First-principles data

Ge2BiSbSe5 (Cm)
functional: DFT (PBE)
mean distance from Se to its 2 nearest neighbours: 2.753 Å

MoTaS2Te2 (P3m1), substitutional arsenic impurity at the sulfur site (next to 3 Mo), 1 of 8 replaced
functional: MACE-MPA-0 (machine-learned potential)
remark: doubtful: it includes the strain energy of another functional's geometry
substitution energy: 1.3 eV

CuPt-ordered InAlP2 (R3m)
functional: PW91
calculated widest gap near the Fermi level: 1.386 eV
calculated gap between filled and empty levels: 1.386 eV
experimental value: In0.5Al0.5P (zincblende random alloy, F-43m): smallest direct gap 2.6 eV (film, low-temperature optical absorption)

AlGaO3 (R32), substitutional mercury impurity at the aluminum site, 1 of 8 replaced
functional: WC
net spin moment of the cell: 1 μB
largest spin moment on one atom: 0.181 μB